Task: estimate the PET-OMAD-S (machine-learned potential) result for Ta2MoO8 (Cmmm).
Answer: bulk modulus 221 GPa

Experiment gives Te (P3121) a bulk modulus of 23 GPa (298 K, isothermal).
Q: What does PBEsol+D3 give for Te-I?
A: The bulk modulus is 48 GPa.

Task: estimate the GGA-PBE result for CdIn2 (Fm-3m).
Answer: bulk modulus 32 GPa

Task: estimate the MACE-MPA-0 (machine-learned potential) result for CoNiCu2 (R-3m).
Answer: bulk modulus 165 GPa

Task: estimate the PET-OMAD-S (machine-learned potential) result for MoNb$_{2}$Si$_{8}$W (Cmm2, No. 35).
Answer: bulk modulus 182 GPa

Q: What does PET-OMat-S (machine-learned potential) give for TiNbCo4 (Pmma)?
A: The bulk modulus is 195 GPa.

Q: What does r2SCAN meta-GGA give for Cu$_{3}$Ni (Pm-3m, No. 221)?
A: The bulk modulus is 179 GPa.

In the lab, Ge (Fd-3m) shows a bulk modulus of 75 GPa (diamond, single crystal, adiabatic).
Q: What does SevenNet-l3i5 (machine-learned potential) give for diamond-cubic Ge?
A: The bulk modulus is 60 GPa.

Q: What does MACE-MPA-0 (machine-learned potential) give for Cu$_{2}$Th (P6/mmm, No. 191)?
A: The bulk modulus is 101 GPa.

Task: estimate the GGA-PBE result for Co$_{2}$RuTa (P4/mmm, No. 123).
Answer: bulk modulus 255 GPa

Q: What does PET-MAD-S 1.6 (machine-learned potential) give for Hg$_{6}$S$_{3}$Se$_{2}$Te (P3m1, No. 156)?
A: The bulk modulus is 48 GPa.

Q: What does MACE-MPA-0 (machine-learned potential) give for AgBO2 (I-42d)?
A: The bulk modulus is 178 GPa.

Q: What does MACE-MPA-0 (machine-learned potential) give for InO$_{6}$Sc$_{3}$ (R-3, No. 148)?
A: The bulk modulus is 164 GPa.

As measured, Er (P63/mmc) has a bulk modulus of 41.1 GPa.
Q: What does GGA-PBEsol give for face-centered cubic Er (remark: not the ground state)?
A: The bulk modulus is 24 GPa.

Q: What does PET-OMAD-S (machine-learned potential) give for Ge5Sn7 (Pmm2)?
A: The bulk modulus is 47 GPa.

Task: estimate the PET-OMat-S (machine-learned potential) result for CoNi$_{6}$Pt (Pmm2, No. 25).
Answer: bulk modulus 203 GPa

Q: What does PET-OMat-S (machine-learned potential) give for L12 FeNi$_{3}$?
A: The bulk modulus is 161 GPa.

Q: What does rigid-ion Morse (force field) give for cubic BaCaTi$_2$O$_6$ (No. 225)?
A: The bulk modulus is 168 GPa.

Q: What does GGA-PBEsol give for L12 Ni3Pt (Pm-3m)?
A: The bulk modulus is 238 GPa.

Measurements on BP (F-43m) find a bulk modulus of 172 GPa.
Task: estimate the rev-vdW-DF2 result for BP (R3m, No. 160).
Answer: bulk modulus 69 GPa

Q: What does EAM (force field) give for AgCu$_{3}$Pt (Cm, No. 8)?
A: The bulk modulus is 113 GPa.

Q: What does PET-OMat-S (machine-learned potential) give for C$_{2}$TaV (P-6m2, No. 187)?
A: The bulk modulus is 232 GPa.

When GeSe (Pnma) is measured, the bulk modulus is 37.9 GPa.
Q: What does GGA-PBEsol give for rock-salt GeSe?
A: The bulk modulus is 67 GPa.

Q: What does PW91 give for zinc-blende SiGe (F-43m)?
A: The bulk modulus is 74 GPa.